r2SCAN predicts that Al4NPSb2 (space group R3m, no. 160) (external pressure of 2 GPa) has a density of states N(E) averaged over approximately E_F ± 0.2 eV of 0.100 states/eV per atom.
HSE06@PBE gives In4AlPAs4 (space group Cm, no. 8) (under biaxial strain of -3% in the (010) plane) a computed smallest direct gap of 0.896 eV.
PBEsol gives Pb2RuSnO6 (space group P4/mmm, no. 123) a net magnetization of 0.13 μ_B/atom.
In experiments on TiO2 (anatase, I41/amd), the smallest direct gap is 3.98 eV (experiment quoted from earlier work). r2SCAN0 gives TiO2 (space group P3221) a computed smallest direct gap of 6.186 eV.
revPBE+D3 gives SnGeO4 (space group I41md, no. 109) (under biaxial strain of +3% in the (001) plane) a computed bandgap energy of 0.27 eV.
WC gives half-Heusler TaFeSb (space group F-43m) (remark: without LO-TO splitting) an ω_max(Γ) of 278 cm^-1.
rVV10 predicts that beta-brass (CuZn) (remark: without LO-TO splitting) has an ω_max(Γ) of 193 cm^-1.
PET-MAD-S 1.6 (machine-learned potential) gives TiNbGe2Si2 (space group F222) (+1% uniaxial strain along [010]) an energy relative to the unstrained structure of 0.992 meV/atom and a σ (uniaxial, tension positive) of 2.049 GPa.
PBEsol predicts that HfTi3O8 (space group C222, no. 21) (uniaxial strain ∥ [100]: +2.25%, transverse dimensions constant) has a conduction-band effective mass of 0.67 mₑ.
WC gives InAl2AsSb2 (space group Cm) (on the lattice of GaAl2AsSb2) a computed smallest direct gap of 0.742 eV.
PBE predicts that a two-dimensional crystal of GeBi2Te4 (+1% in-plane uniaxial strain perpendicular to the shortest lattice vector) (remark: doubtful) has a CBM depth below vacuum of 4.37 eV.
LDA gives Sc2Ge2Te5 (space group P-3m1) (P-3m1 order with 0% unlike pairs) (remark: doubtful: it includes the strain energy of another functional's geometry) an E − E(P-3m1 order, 29% unlike pairs) of 50.01 meV/atom.
PBE predicts that AgCdInSb2 (space group Cmc21, no. 36) (under biaxial strain of +1% in the (001) plane) has a density of states N(E) averaged over approximately E_F ± 0.2 eV of 0.382 states/eV per atom, an energy relative to the unstrained structure of 1.172 meV/atom and an avg. in-plane stress (+ = tension) of 0.733 GPa.
PBE+U predicts that EuCdZn10 (space group I41/amd, no. 141) has a maximum local spin moment of 6.730 μB.
r2SCAN+rVV10 predicts that S (space group Pbam, no. 55) (+2% uniaxial deformation along [001]) has a density of states N(E) averaged over approximately E_F ± 0.2 eV of 0.475 states/eV per atom and an average Fermi velocity of 7.513 10⁵ m/s.
GFN1-xTB (tight binding) predicts that In2GaAlN4 (space group Cm) has a volume of 14.8 Å³/atom.
PBE predicts that Ge3N4 (space group P31c) (+1% uniaxial strain along [0001]) has an energy relative to the unstrained structure of 0.991 meV/atom and a σ (uniaxial, tension positive) of 2.587 GPa.
rev-vdW-DF2 predicts that trigonal Se (space group P3221) has a conduction-band effective mass of 0.10 mₑ.
PBEsol predicts that a two-dimensional crystal of As (+3% in-plane uniaxial strain perpendicular to the shortest lattice vector, other dimensions fixed) has an E_vac − E_VBM of 4.27 eV.
PBEsol predicts that Cd2Hg2ZnS5 (space group Imm2) has a conduction-band effective mass of 0.06 mₑ.
r2SCAN predicts that YSc2In2N5 (space group Immm) (+1.6% biaxial strain in the (001) plane) has a lowest zone-center optical phonon frequency (negative if imaginary) of 95.79 cm^-1, a relative permittivity ε_r (electronic contribution, averaged over directions) of 8.872 and an orientationally averaged refractive index in the long-wavelength limit of 2.979.
PET-OMat-S (machine-learned potential) predicts that ScMg (space group Pm-3m, no. 221) (keeping the CeMg lattice) has a G_Hill of 15.88 GPa, an E_Hill of 39.30 GPa, a C11 of 31.33 GPa, a C12 of 21.76 GPa, a C44 of 33.34 GPa and a ν_VRH of 0.237.
optB88-vdW predicts that Pb2Si4C3Ge3 (space group P3m1) has a density of states N(E) averaged over approximately E_F ± 0.4 eV of 0.208 states/eV per atom.
r2SCAN gives MgCdSe2 (space group P3m1, no. 156) a computed bandgap energy of 1.91 eV.